DFT results

perovskite TaKO3, +1% biaxial strain in the (110) plane; MACE-MPA-0 (machine-learned potential); cell volume per atom 13 Å³ per atom; vs measured: unstrained TaKO3 (Pm-3m): volume = 12.69 Å³/atom (298 K, diffraction)